First-principles data

Task: estimate the r2SCAN meta-GGA result for AuCu4Mg3Zn (Fmm2).
Answer: calculated VBM–CBM gap 0.0 eV

Q: What does r2SCAN meta-GGA give for MnPd5As (P4/mmm) (-1% biaxial strain in the (001) plane) (remark: not the ground state)?
A: The calculated VBM–CBM gap is 0.0 eV.

Task: estimate the DFT-LDA result for C10H8N2 (P21/c) (at 1.5 GPa).
Answer: calculated VBM–CBM gap 2.9 eV

Q: What does DFT (PBEsol) give for BaMg2O7Si2 (C2/c) (+4.5% (001) biaxial strain)?
A: The calculated VBM–CBM gap is 4.3 eV.

Task: estimate the LDA (VWN) result for CuGePd2 (Fm-3m) (with the lattice vectors of Pd2CuSn).
Answer: calculated VBM–CBM gap 0.0 eV

Task: estimate the r2SCAN meta-GGA result for Co4Ge2Ni (R-3m) (-1.5% (0001) biaxial strain).
Answer: calculated VBM–CBM gap 0.0 eV

Task: estimate the vdW-DF-cx result for molybdenum diphosphide (MoP2) (Cmc21) (uniaxially strained by -1.5% along [100]).
Answer: calculated VBM–CBM gap 0.0 eV
Experiment gives unstrained MoP2 (orthorhombic Cmc21) a band gap of 0 eV (metallic, no gap).

Q: What does r2SCAN meta-GGA give for copper selenophosphate (Cu3PSe4) (Pmn21) (-2% (001) biaxial strain)?
A: The calculated VBM–CBM gap is 0.5 eV.
In experiments on unstrained Cu3PSe4 (Pmn21), the band gap is 1.35 eV (optical band gap).

Q: What does vdW-DF-cx give for CaO6Sn3Zn2 (Cmm2)?
A: The calculated VBM–CBM gap is 0.6 eV.

Q: What does PBEsol+SOC give for AgCoCuSn (Pmmm) (sheared by +3% between the [010] and [100] axes)?
A: The calculated VBM–CBM gap is 0.0 eV.

Q: What does DFT (PBEsol) give for In3Rh4Sc (Pmmm) (uniaxially strained by +3% along [010])?
A: The calculated VBM–CBM gap is 0.0 eV.

Task: estimate the DFT-LDA result for HfTe (P4/nmm) (+3.6% (001) biaxial strain).
Answer: calculated VBM–CBM gap 0.0 eV

Task: estimate the HSE06+D3(BJ) result for 1T-niobium diselenide (P-3m1) (uniaxial strain ∥ [1-100]: +2.4%, transverse dimensions constant).
Answer: calculated VBM–CBM gap 0.0 eV
As measured, unstrained NbSe2 (P63/mmc) has a band gap of 0 eV (a metal, no gap).

Task: estimate the r2SCAN+rVV10 result for C6H2F4O2 (P21/c) (at 3 GPa).
Answer: calculated VBM–CBM gap 3.2 eV

Q: What does DFT-LDA give for As2NiPdY2 (Pmc21)?
A: The calculated VBM–CBM gap is 0.0 eV.

Task: estimate the LDA (VWN) result for BiCs2Na (P63/mmc) (remark: doubtful: the gap is so narrow that the bands may be crossed or inverted).
Answer: calculated VBM–CBM gap 0.0 eV